Calculated properties

Formula & Symmetry & System & Functional & Remark & Result & expt. \\
\hline
In2TaNbO8 & P2 & - & DFT-PBEsol & - & mean bond length at the Nb site for 6-fold coordination 2.001 Å; mean bond length at the Ta site for 6-fold coordination 2.001 Å & - \\
Ge4Si3 & I-4m2 & neutral Si vacancy (site 3 of 3), 28-atom cell, Si-rich & DFT-PBEsol & - & defect formation energy 2.53 eV & - \\
Nb3 Pt5 Ta1 & Imm2 & - & PET-OMat-S (machine-learned potential) & - & polycrystalline shear wave velocity 2.107 km s⁻¹; elastic Debye temperature θ_D 276.5 K & - \\
C4 Hf2 Mo1 Nb1(11-20) surface & R3m & 6.4 Å film & DFT-r2SCAN & - & average DOS within approximately ±0.2 eV of the Fermi level 0.407 states/eV per atom & - \\
Mg14 Ni1 Sn1 & Amm2 & V_Mg^{0} center (site 2 of 7), 32-atom cell, from the pure elements & DFT-r2SCAN & - & defect formation energy 0.87 eV & - \\
Fe2 Ni1 Pd1 & I4/mmm & - & DFT-PBEsol & - & average DOS within approximately ±0.4 eV of the Fermi level 0.747 states/eV per atom; spin polarisation in the vicinity of the Fermi level -41.76 %; largest atomic spin magnetic moment 2.772 Bohr magnetons & - \\
Ge5Si5C2 & P1 & neutral C vacancy (next to 1 Ge and 3 Si), 24-atom cell, from the pure elements & vdW-DF & doubtful: it includes the strain energy of another functional's geometry & defect formation energy -1.25 eV & - \\
Bi2 S4 Sr1 & Cmcm & As_S center (next to 4 Bi), 1 in 16 & DD-RSH-CAM & - & total spin magnetic moment of the cell 1 Bohr magnetons & - \\
O6 Ta2 Ti1 & C2/m & N_O center (site 4 of 5), 8.33% N & DFT-r2SCAN & - & lattice parameter a 9.075 Å; b 6.746 Å; c 7.377 Å; ⟨d⟩ from the doped site to its 3 NNs 2.001 Å; ΔV_atom/V_atom -0.205 % & - \\
Ge1 Si5(1 0 0) surface & Pmn2_1 & 7.7 Å film, hydrogen-capped & DFT-HSE06 & - & calculated band gap E_g 1.82 eV & - \\
Al4 As4 Se1 Zn1(11-20) surface & R3m & 4.0 Å film & DFT-HSE06 & - & surface energy per unit area 0.58 J/m² & - \\
Sc10Ga3As3 & P-62m & Ge substituting for Ga, 1 in 6 & r2SCAN+SOC & doubtful: it includes the strain energy of another functional's geometry & ΔE_sub -0.80 eV & - \\
Au1 Br3 K1(1 0 0) surface & C2/m & 16.2 Å film & DFT-HSE06 & doubtful: it includes the strain energy of another functional's geometry & surface energy per unit area 0.12 J/m² & - \\
S1 Zn1 & P3m1 & Be_Zn center (site 5 of 8), 1 in 24 & DFT-HSE06 & - & calculated largest gap near E_F 3.388 eV; calculated highest occupied to lowest unoccupied eigenvalue gap 3.388 eV & undoped S1 Zn1 (β, F-43m): band gap = 3.54 eV (300 K) \\
Rb2 Se4 Sn2 Sr1 & C2/m & - & DFT (LDA) & doubtful: it includes the strain energy of another functional's geometry & ΔE_f -1.06 eV atom⁻¹ & - \\
Al2 As8 Ga1 In5 & Amm2 & - & DFT (LDA) & doubtful: it includes the strain energy of another functional's geometry & ΔH_mix relative to In3AlAs4 (I-42m) and Ga3AlAs4 (I-42m) 9.886 meV atom⁻¹ & - \\
Y8PtGe3Te4 & R-3m & neutral Ge vacancy, 32-atom cell & r2SCAN+SOC & - & average DOS within approximately ±0.4 eV of the Fermi level 0.461 states/eV per atom & - \\
Ca1 Co1 Ga4 & P2_1/m & Ni_Co center, 1 in 4 & r2SCAN+rVV10 & - & average DOS within approximately ±0.4 eV of the Fermi level 0.422 states/eV per atom & - \\
Fe1 Ga5 Ru4 & P4/mmm & - & HSEsol & - & calculated band gap E_g 0.00 eV & - \\
Ag1 Cr1 Te2(11-20) surface & R-3m & 3.9 Å film & r2SCAN+rVV10 & - & magnetic moment per atom 0.75 μ_B/atom & - \\
Ag2 As6 Si1 Sn3 & P1 & - & DFT-HSE06 & doubtful: it includes the strain energy of another functional's geometry & ΔH_mix relative to AgSn2As3 (Cc) and AgSi2As3 (Cc) 9.623 meV atom⁻¹ & - \\
Co1 Ni5 Rh4(1 0 0) surface & C2/m & 12.8 Å film & r2SCAN+rVV10 & - & average DOS within approximately ±0.2 eV of the Fermi level 0.898 states/eV per atom; spin polarisation in the vicinity of the Fermi level -60.39 %; largest atomic spin magnetic moment 2.218 Bohr magnetons & - \\
Ag3CuIn & Pnma & - & PET-OMAD-S (machine-learned potential) & - & volume per atom 16.5 Å³/atom & - \\
Ba1 Pt1 Si1 Sr1 & - & film, in (11-20) orientation,, about 11 Å thick (on the ordered crystal's own axes), with La for the outermost Ba & DFT-r2SCAN & - & workfunction 2.95 eV & - \\
Cu2 S3 Sn1(0 1 0) surface & Imm2 & 11.4 Å film & r2SCAN+SOC & - & ionization energy 4.84 eV & Cu2 S3 Sn1 (Cc): ionisation energy = 5.18 eV (powder, photoemission yield spectroscopy) \\
hexagonal ZrO & P-62m & Ir_Zr center (6-fold site), 1 in 27 & DFT-HSE06 & - & average DOS within approximately ±0.4 eV of the Fermi level 0.106 states/eV per atom & - \\
MgSiO3 post-perovskite & - & Be_Mg center, 1 in 6 & DD-RSH-CAM & - & calculated largest gap near E_F 8.665 eV; calculated highest occupied to lowest unoccupied eigenvalue gap 8.665 eV & undoped MgSiO3 (enstatite, Pbca): band gap = 8.8 eV (300 K, normal-incidence specular reflectance) \\
RbSrCl2Br & P4/mbm & (101) surface, 7.0 Å film & PET-MAD-S 1.6 (machine-learned potential) & doubtful: the cells may differ in a second way, such as a distortion that only some of them made, so their differences needn't come from the stated change & surface energy per unit area 0.23 J/m² & - \\
Al1 Ta2 W1 & P4/mmm & Ge_Al center, 1 in 8 & vdW-DF3-opt1 & - & average DOS within approximately ±0.4 eV of the Fermi level 0.616 states/eV per atom & - \\
Ge3 Mo1 Nb4(1 0 1) surface & I4/mcm & 9.0 Å film & DFT-PBEsol & - & surface energy per unit area 2.14 J/m² & - \\
O4 Ti1 Zn2 & P4_322 & Mo_Ti center, 1 in 4 & GAM & - & total spin magnetic moment of the cell 1.999 Bohr magnetons; largest atomic spin magnetic moment 1.699 Bohr magnetons & - \\
Hf1 Se4 Te1 & C2/m & ultrathin sheet, 2 layers & optB88-vdW & - & hole conductivity effective mass (directional harmonic mean) 0.192 mₑ & - \\